Calculated properties

## orthorhombic ScHf2As [Cmcm, No. 63]
HSE results
remark: without LO-TO splitting
ω_max(Γ): 235 1/cm

## monoclinic YSc2Al2N5 [C2/m, No. 12], +0.5% biaxial strain in the (001) plane
GGA-PBEsol results
volume: 11 Å^3/atom

## MgGa2GeN4 [Pmm2]
HSE results
calculated electronic band gap: 2.3 eV

## trigonal ZrPt2SSe5 [P3m1, No. 156]
r2SCAN+D3(BJ) results
formation energy from the elements: -0.9 eV per atom

## trigonal GaBP2 [P3m1, No. 156], +1.6% biaxial strain in the (11-20) plane
GGA-PBEsol results
strain energy: 7.017 meV atom⁻¹
mean in-plane normal stress in the tension-positive convention: 4.326 GPa

## monoclinic KNiSbBr2Cl4 [C2, No. 5]
r2SCAN+rVV10 results
formation energy from the elements: -1.3 eV per atom

## orthorhombic LaZrNO2 [Pmma, No. 51]
GGA-PBEsol results
volume: 14 Å^3/atom

## cubic Rb2PdH6 [Fm-3m, No. 225]
HSE results
calculated min. direct gap: 4.549 eV
shear modulus (VRH average): 7.29 GPa
E_VRH: 18.68 GPa
elastic tensor component C11: 24.01 GPa
elastic tensor component C12: 9.30 GPa
elastic tensor component C44: 7.25 GPa

## Ni5Si2 [C2/c]
MACE-MPA-0 (machine-learned potential) results
lowest optical phonon frequency at Γ (imaginary shown as negative): 54.13 1/cm

## monoclinic CeP5 [P21/m, No. 11]
HSE results
electronic DOS in a window of about ±0.4 eV centered on the Fermi energy: 0.082 states/eV per atom
spin polarisation near the Fermi level: -13.52 %
maximum spin magnetic moment on a single atom: 0.935 μ_B

## cubic ScAgCu4 [F-43m, No. 216]
HSE results
formation energy from the elements: -0.2 eV per atom

## rhombohedral Au3CuSn3 [R-3, No. 148]
GGA-PBEsol results
electronic DOS in a window of about ±0.4 eV centered on the Fermi energy: 0.339 states/eV per atom

## orthorhombic TiVCu [Cmmm, No. 65]
GGA-PBEsol results
formation energy from the elements: 0.0 eV per atom

## YNi4Si6 [I-42m]
rev-vdW-DF2 results
remark: doubtful: it includes the strain energy of another functional's geometry
formation energy from the elements: -0.4 eV per atom

## GaTaO4 [P1]
HSE results
calculated electronic band gap: 4.7 eV
measured: GaTaO4 (P2/c): band gap 4.61 eV (powder, diffuse reflectance)

## rhombohedral ordered Hf0.25Zr0.75O2 [R-3m, No. 166]
GGA-PBEsol results
volume: 11 Å^3/atom

## tetragonal KSrBi [P4/nmm, No. 129]
HSE results
volume: 46 Å^3/atom

## orthorhombic ruthenium monoboride [Immm, No. 71]
r²SCAN results
unit-cell parameter a: 2.915 Å
cell length b: 4.935 Å
lattice parameter c: 5.702 Å
density ρ: 9.061 g cm⁻³
mean NN distance: 1.967 Å

## rhombohedral IrSn [R-3m, No. 166]
HSE results
volume: 18 Å^3/atom
measured: IrSn (P63/mmc): volume 19.05 Å³/atom (diffraction)

## rhombohedral Ti2GaN [R-3m, No. 166]
PBEsol+DMFT results
largest screened d-shell local moment in the paramagnetic phase: 0.062 μ_B
max. d-shell μ_inst: 1.547 μ_B
effective mass enhancement: 1.191

## tetragonal LaMnSb2 [P4/nmm, No. 129], on the lattice of YMnSb2
GGA-PBEsol results
calculated electronic band gap: 0.0 eV

## tetragonal Mg2AgAlTe4 [I-42m, No. 121], -1% biaxial strain in the (100) plane
r2SCAN+rVV10 results
conduction-band effective mass: 0.17 mₑ

## orthorhombic Ga2AlPAs2 [Imm2, No. 44]
GGA-PBEsol results
volume: 22 Å^3/atom

## monoclinic ordered CuIn0.5Al0.5O2 [P2/m, No. 10], +1% biaxial strain in the (100) plane
r2SCAN+D4 results
calculated electronic band gap: 1.4 eV